{"formula": "ThCr2Si2-type LaCo2P2", "sg": "I4/mmm", "xc": "r2SCAN meta-GGA", "remark": "the magnetic order is undecided", "largest atomic magnetic moment [μ_B]": 0.70, "volume magnetization μ0M [T]": 0.00, "Fermi-level spin polarization magnitude [%]": 0.00, "energy change from FM to the most stable non-FM ordering [meV per magnetic atom]": -1, "experimental value": "ordered moment 0.4 μB (tetragonal, for Co), net moment 0.184 μB/atom (at 2 K, from Arrott plots of the magnetisation, on a single crystal)"}
{"formula": "GeVO2", "sg": "R-3m, No. 166", "xc": "r2SCAN meta-GGA", "modulus of rigidity [GPa]": 64, "E [GPa]": 166}